compound & symmetry & case & theory & remark & calculated band gap [eV] & observed \\
\hline
CaMgIn & P4/nmm, #129 & (100) face, 17.8 Å thick film & hybrid DFT (HSE06) & - & 0.00 & - \\
Sc2RuPd & P4/mmm, #123 & (110) face, 9.1 Å thick film & rev-vdW-DF2 & - & 0.00 & - \\
Ti3FeRh2 & P4/mmm & (101) surface, 11.2 Å film & HISS & - & 0.00 & - \\
LaRuNAs & P4/nmm & - & HSEsol & - & 0.00 & - \\
Pb7S3Se4 & C2/m & (100) surface, 8.6 Å film & hybrid DFT (HSE06) & - & 0.97 & - \\
TiVRuSn & F-43m, #216 & (110) face, 6.7 Å thick film & hybrid DFT (HSE06) & - & 0.00 & - \\
Zn5STe4 & Imm2, #44 & (100) face, 8.4 Å thick film & vdW-DF2 & - & 1.62 & - \\
ScRhPt2 & C2/m & - & hybrid DFT (HSE06) & - & 0.00 & - \\
PdFeOTe & P4/nmm & (100) surface, 5.8 Å film & HISS & - & 0.00 & - \\
MgNi2Si2 & I4/mmm, #139 & (100) face, 9.5 Å thick film & DFT (PBEsol) & - & 0.00 & - \\
Ti3Te2 & I4/mmm & - & rVV10 & - & 0.00 & - \\
CoNi4Cu5 & C2/m, #12 & (110) face, 10.1 Å thick film & hybrid DFT (HSE06) & - & 0.00 & - \\
Ca4N2BrI & R-3m, #166 & - & DFT (r2SCAN) & - & 2.75 & - \\
beta-Mn-type Mo3Al2C & - & - & hybrid DFT (HSE06) & - & 0.00 & band gap = 0 eV (a metal, no gap) \\
NiAu2In & - & (100) thin film, film thickness ca. 8 Å, Miller indices {110} referred to the underlying tetragonal lattice & hybrid DFT (HSE06) & - & 0.00 & - \\
PbCd3Se2Te2 & Amm2, #38 & - & hybrid DFT (HSE06) & - & 1.58 & - \\
NbPd7 & I4/mmm, #139 & (100) face, 9.8 Å thick film & DFT (PBEsol) & - & 0.00 & - \\
InMnF3 & Ama2, #40 & (100) face, 4.1 Å thick film & BEEF-vdW & not the ground state & 2.60 & - \\
Pb4SSe3 & C2/m, #12 & - & HSE12 & - & 0.98 & - \\
Mg2NiGa3 & Cmcm, #63 & (010) face, 8.5 Å thick film & hybrid DFT (HSE06) & - & 0.00 & - \\
Hf3Ta3Ir10 & P2/m, #10 & - & DFT (r2SCAN) & - & 0.00 & - \\
ZrTi5Ga2C2 & Amm2, #38 & - & DFT (PBEsol) & - & 0.00 & - \\
HgSe & Pnma, #62 & - & mTASK & - & 1.76 & HgSe (F-43m): band gap = 0.0 eV (zero-gap material) \\
Sc2Ni6Si & - & (100) thin film, ca. 8 Å thick, in the ordered crystal's own setting & hybrid DFT (HSE06) & - & 0.00 & - \\
Ti4AlSiC2 & P-6m2, #187 & (11-20) face, 4.5 Å thick film & HSE12 & - & 0.00 & - \\
Ti3Cu2Al4 & C2/m, #12 & (001) face, 13.5 Å thick film & hybrid DFT (HSE06) & - & 0.00 & - \\
Ti4MoWCr6 & I4/mmm, #139 & - & DFT (r2SCAN) & - & 0.00 & - \\
Ca2Cu2Ga & - & (100) thin film, around 8 Å in thickness & HISS & - & 0.00 & - \\
RbK2Ag3C6 & C2/m, #12 & - & DFT (r2SCAN) & - & 2.63 & - \\
Nb11Mo & Cmmm & (010) surface, 6.9 Å film & HSE03 & - & 0.00 & - \\
Pb2CdS3 & Immm, #71 & - & LAK & - & 1.24 & - \\
GaAl2N3 & - & (010) thin film, film thickness ~14 Å, {110}-oriented with respect to the parent cubic axes, B in place of the outermost Al & HSEsol & - & 3.15 & - \\